When KBiSe2 (R-3m) is measured, the band gap is 1.09 eV (powder, diffuse reflectance). According to HSE06 hybrid DFT, beta-KBiSe2 has a calculated band gap of 1.71 eV.
At the HSE06 hybrid DFT level, TlIn(CN2)2 (I-42d) shows a calculated band gap of 3.76 eV.
Experimentally, VCl3 (R-3) has a band gap of 2.08 eV (film, 1 layer, 4.3 K, scanning tunnelling spectroscopy). At the r²SCAN+rVV10 level, vanadium(III) chloride (P6_3/mcm) shows a calculated band gap of 0.80 eV.
According to DFT (PBE), NaPt4B4 (I4/m) has a calculated band gap of 0.00 eV.
At the r²SCAN+rVV10 level, KLaVO4 (P4/nmm) shows a calculated band gap of 0.77 eV.
In the lab, Li2In2GeSe6 (Cc) shows a band gap of 2.3 eV (powder). At the G0W0 with spin-orbit coupling level, Li2In2GeSe6 (Cc) shows a calculated band gap of 2.66 eV.
According to HSE06 hybrid DFT, LiFeSi2O6 (C2/c) has a calculated band gap of 4.16 eV.
According to HSE06 hybrid DFT, Ag3Hg2In3Te8 (P-4) has a calculated band gap of 0.70 eV.
According to r²SCAN+rVV10, Li5Fe2N4 (C2) has a calculated band gap of 0.00 eV.
At the r²SCAN+D4 level, ordered PtSe0.25S0.75 (P-4m2) shows a calculated band gap of 0.64 eV.
As measured, HoVO4 (I41/amd) has a band gap of 3.79 eV (optical absorption). At the HSE06 hybrid DFT level, holmium orthovanadate (I4_1/amd) (remark: 4f levels left out) shows a calculated band gap of 4.48 eV.
According to r2SCAN meta-GGA, Th(AsO4)Cl (P4/nmm) has a calculated band gap of 5.38 eV.